Calculated properties

With PET-OMat-S (machine-learned potential), we obtain for the (010) surface plane of ordered Hf0.5Zr0.5H2 in C2/m, monoclinic (3.5 Å film) a γ_surf of 1.43 J/m2.
With RPBE, we obtain for the (0001) surface of InCu3O2 in R-3m (9.8 Å film) an ionization energy of 4.30 eV.
Calculations on the (110) surface plane of tetragonal chromium monoboride in I4_1/amd, tetragonal (6.1 Å film) with revPBE (remark: doubtful) yield a γ_surf of 2.89 J/m2.
Calculations on the (11-20) surface of BAlAsSb in R3m (3.8 Å film) with PBEsol yield a γ_surf of 0.70 J/m2.
Calculations on ordered Al0.75Ga0.25Sb in P-43m, cubic with PBE yield a ΔHf of -0.16 eV/atom.
With MACE-MPA-0 (machine-learned potential), we obtain for ZrHfTiGeO8 in Pm a max. Γ phonon freq. (computed cell) of 946.3 cm-1 and a formation energy referenced to the Pm phases of ZrTi2GeO8 and ZrHf2GeO8 of 1.840 meV atom⁻¹.
Calculations on a neutral V_{Ga} center (next to 4 P) in ordered GaAs0.5P0.5 in P-4m2, tetragonal (32-atom cell) with PBE (remark: doubtful) yield a total spin moment per cell of 0.141 μB and a largest on-site spin moment of 0.013 μB.
Calculations on WIrO4 in Cmmm, orthorhombic with CHGNet 0.3.0 (machine-learned potential) (remark: doubtful: it relaxed to a cell whose proportions differ from the given one's by over 8%) yield a volume of 11.6 Å^3/atom.
Calculations on a sheet of Mg2Cd2I5Cl3 with LDA (remark: doubtful) yield an E_vac − E_CBM of 4.10 eV.
Calculations on the (110) surface plane of tetragonal AISe (13.1 Å film) with PBE yield a γ_surf of 0.27 J/m2.
With LDA, we obtain for the (110) surface of zinc-blende SiGe in F-43m (15.7 Å film, hydrogen-capped) an ionization energy of 4.51 eV.
Calculations on BaCaZrHfO6 in F-43m, cubic with PET-MAD-S 1.6 (machine-learned potential) (remark: doubtful: the cell and its end members may not have kept one structure) yield a formation energy referenced to the Fm-3m phases of Ba2ZrHfO6 and Ca2ZrHfO6 of 7.938 meV atom⁻¹.
Calculations on a neutral H interstitial in ZnSnN2 in P-6m2 (32-atom cell, from the pure elements) with PBEsol yield a defect formation energy of -0.50 eV.
Calculations on an I_{Se} center in Mg2Cd2S3Se in Cmmm, orthorhombic (under -1% of biaxial strain in the (010) plane ({001} on the underlying tetragonal axes), 1 in 4) with PBE yield a lattice parameter a of 7.623 Å, a unit-cell edge length b of 11.17 Å, a c lattice constant of 3.810 Å, an average distance from the impurity site to the 6 nearest atoms of 2.949 Å and a volumetric strain based on volume per atom of 1.640 %.
With CHGNet 0.3.0 (machine-learned potential), we obtain for the (001) surface plane of FeB-type titanium monoboride (9.1 Å film) a γ_surf of 2.14 J/m2.
Calculations on BaFe2S3 in Cmcm, orthorhombic with MACE-MPA-0 (machine-learned potential) yield a volume of 20.4 Å^3/atom. In experiments on it, the volume is 21.70 Å³/atom (diffraction).
With HSE06@PBE, we obtain for the (100) surface of β-Ga2O3 in C2/m (11.9 Å film) an E_vac − E_CBM of 4.44 eV. In experiments on the (100) surface of Ga2O3 (C2/m), the electron affinity is 4 eV (single crystal, (100) face, photoemission spectroscopy).
Calculations on a neutral Ga_{In} center (6-fold site) in InGaO3 in Cm, monoclinic (30-atom cell) with PBE+D3(BJ) yield a calculated largest Eg near the Fermi energy of 1.284 eV and a calculated HOMO-LUMO gap of 1.284 eV. As measured, undoped InGaO3 (β-Ga2O3 type, C2/m) has a band gap of 3.3 eV (approximate).
Calculations on a two-dimensional crystal of beta-gallium monoselenide (1 layer) with SCAN yield an E_vac − E_CBM of 3.65 eV. In experiments on GaSe (phase not stated), the electron affinity is 3.35 eV.
With SevenNet-0 (machine-learned potential), we obtain for Y4TiNi3O12 in P-1 a modulus of rigidity (Hill average) of 54.50 GPa, a VRH-averaged elastic modulus E of 144.1 GPa, a max. Γ phonon freq. (computed cell) of 622.8 cm-1, a formation energy referenced to the Pnma phases of YTiO3 and YNiO3 of -124.7 meV atom⁻¹, a Poisson's ratio νH in the Hill approximation of 0.322 and a vL (polycrystal) of 6.036 km s⁻¹.
With PBEsol, we obtain for a neutral V_{Sn} center (next to 6 Ag and 3 Sc) in ScAgSn in P31m, trigonal (27-atom cell) a mean density of states in a window of roughly ±0.4 eV centred on EF of 0.406 states/eV per atom.
With PBE, we obtain for Mo substituting for In (site 1 of 3) in BiIn3O6 in R3 (1 in 9) (remark: doubtful: the moment doesn't fit the electron count, so bands are partly filled on this k-mesh) a total spin moment per cell of 2.88 μB and a largest on-site spin moment of 1.396 μB.
With PET-MAD-S 1.6 (machine-learned potential), we obtain for a Ti_{W} center in ordered W0.25Mo0.75N in P-3m1, trigonal (1 in 4) an energy of substitution of -3.39 eV.
With MACE-MPA-0 (machine-learned potential), we obtain for the (110) surface of MnFe in Pm-3m (9.7 Å film) a γ_surf of 2.46 J/m2.
Calculations on an Al_{Sn} center in ordered Sn0.125Si0.375Ge0.5 in P3m1, trigonal (1 in 4) with PBEsol yield a mean density of states in a window of roughly ±0.4 eV centred on EF of 0.090 states/eV per atom.
Calculations on the (001) surface plane of MoSi2-type TaNi2 (15.6 Å film) with PBEsol yield a mean density of states in a window of roughly ±0.2 eV centred on EF of 0.580 states/eV per atom.
Calculations on the (11-20) surface plane of InPbTe2 in R-3m, rhombohedral (9.0 Å film) with PBE yield a vacuum work function of 4.33 eV.
With SCAN, we obtain for tistarite (dititanium trioxide) (remark: doubtful: it includes the strain energy of another functional's geometry) a ΔHf of -3.23 eV/atom. In the lab, it shows a formation enthalpy of -367 kcal/mol, or -3.18 eV/atom (corundum).
Calculations on a two-dimensional crystal of HfSTe in P6_3mc, hexagonal (3 layers) with r²SCAN (remark: doubtful) yield an ionization energy of 5.45 eV.
Calculations on a neutral V_{In} center in ordered Mg1.5Zn0.5In in P-62m, hexagonal (36-atom cell, from the pure elements) with r²SCAN+SOC (remark: doubtful: it includes the strain energy of another functional's geometry) yield a defect formation energy of 0.60 eV.
With AM05, we obtain for Ga substituting for Si in willemite-II Si3N4 in I-43d (1 in 12) a total spin moment per cell of 1 μB and a largest on-site spin moment of 0.096 μB.
With PBE, we obtain for Cd2Zn2S3Se in Pmm2, orthorhombic a lattice parameter a of 4.038 Å, a unit-cell edge length b of 4.062 Å, a c lattice constant of 11.63 Å, a crystallographic density Dx of 4.621 g/cc, a mean nearest-neighbour (NN) spacing of 2.442 Å and a mean interatomic distance between selenium and its 4 nearest neighbouring atoms of 2.562 Å.